Computed values

- SnPb3O6 (No. 148), at 3 gigapascals: WC volume 14.0 Å³/atom
- In4NAs3 (No. 25): PBEsol volume 24.4 Å³/atom
- Ca3As2P (No. 189): r²SCAN+rVV10 volume 25.3 Å³/atom
- TiHfSe6 (No. 6): HSE06+D3(BJ) volume 21.2 Å³/atom
- Al3AgPtRu (No. 38): HISS+SOC volume 14.6 Å³/atom
- CuZrGeSi (No. 129): LDA volume 15.4 Å³/atom
- InZrSc2 (No. 123), biaxially strained by -2% in the (001) plane: HSE06 volume 22.9 Å³/atom
- B8 aluminum arsenide, biaxially strained by -1.2% in the (0001) plane: GFN1-xTB (tight binding) (remark: doubtful: it relaxed to a cell whose proportions differ from the given one's by over 8%) volume 16.5 Å³/atom [measured: unstrained AlAs (F-43m): volume = 22.67 Å³/atom (diffraction)]